First-principles data

Crystal, Space group, System, Functional, Remark, Result, measured
famatinite (Cu3S4Sb), -, -, PET-MAD-S 1.6 (machine-learned potential), -, volume per atom 19.4 A^3/atom, volume = 19.49 Å³/atom (diffraction)
fcc Ca, Fm-3m, -, GGA-PBEsol, -, DOS within ~0.2 eV of E_F 1.286 states/eV per atom; average band velocity magnitude at E_F 3.621 10⁵ m/s; polarization-averaged intraband plasma energy 4.071 eV; orientation-averaged ρλ product 12.00 10⁻¹⁶ Ω m², -
NbRuTaW, F-43m, -, MACE-MPA-0 (machine-learned potential), -, min. optical phonon freq. at Γ (imag. as negative) 132.8 1/cm, -
cubic Rb2Se, -, -0.75% biaxial strain in the (001) plane, LDA, doubtful, directionally averaged hole effective mass (harmonic mean) 2.210 m₀, -
HgTe, F-43m, -, GGA-PBEsol, -, unit-cell parameter a 6.517 Å; theoretical density 7.874 g/cm³; nearest-neighbor distance averaged over all atoms 2.822 Å; average distance between Te and its 4 nearest neighbours 2.822 Å, "a = 6.46 Å (sphalerite, 298 K), density = 8.12 g/cm³ (zincblende, calculated from unit cell)"
B2 YZn, -, -2% biaxial strain in the (001) plane, r²SCAN, -, volume per atom 22.2 A^3/atom, unstrained YZn (Pm-3m): volume = 22.90 Å³/atom (diffraction)
C2TaTi, R-3m, -, GGA-PBEsol, -, bulk modulus B 302 GPa, -
Zn2STe, R3m, -0.5% uniaxial strain along [0001], PBE+U, -, volume per atom 24.3 A^3/atom, -